{"formula": "ReNi2Zn", "sg": "Pmmm, No. 47", "xc": "DFT-PBE", "remark": "without LO-TO splitting", "highest zone-center phonon frequency [cm⁻¹]": 244}
{"formula": "Ga7AlSb8", "sg": "P-4m2", "xc": "PET-OMat-S (machine-learned potential)", "remark": "without LO-TO splitting", "highest zone-center phonon frequency [cm⁻¹]": 324}
{"formula": "Ta3VO10", "sg": "Pm, No. 6", "xc": "PET-MAD-S 1.6 (machine-learned potential)", "remark": "without LO-TO splitting", "highest zone-center phonon frequency [cm⁻¹]": 980}
{"formula": "YAl2", "sg": "Fd-3m, No. 227", "xc": "PET-OMAD-S (machine-learned potential)", "remark": "without LO-TO splitting", "highest zone-center phonon frequency [cm⁻¹]": 384}
{"formula": "BiSb", "sg": "R3m, No. 160", "xc": "SCAN", "remark": "without LO-TO splitting", "highest zone-center phonon frequency [cm⁻¹]": 115}
{"formula": "Sc2AlN3", "sg": "I4/mmm", "case": "+3% uniaxial strain along [110]", "xc": "DFT (r2SCAN)", "remark": "without LO-TO splitting", "highest zone-center phonon frequency [cm⁻¹]": 746}
{"formula": "TaP", "sg": "P63/mmc, No. 194", "case": "under an applied pressure of 7.5 GPa", "xc": "MACE-MPA-0 (machine-learned potential)", "remark": "without LO-TO splitting", "highest zone-center phonon frequency [cm⁻¹]": 412, "observed": "TaP (non-centrosymmetric body-centred tetragonal (NbAs type), I41md) at ambient pressure: highest zone-centre phonon 410.9 cm⁻¹ (single crystal, 300 K, polarized micro-Raman)"}
{"formula": "GePb2", "sg": "I-4m2", "xc": "DFT (LDA)", "remark": "without LO-TO splitting", "highest zone-center phonon frequency [cm⁻¹]": 189}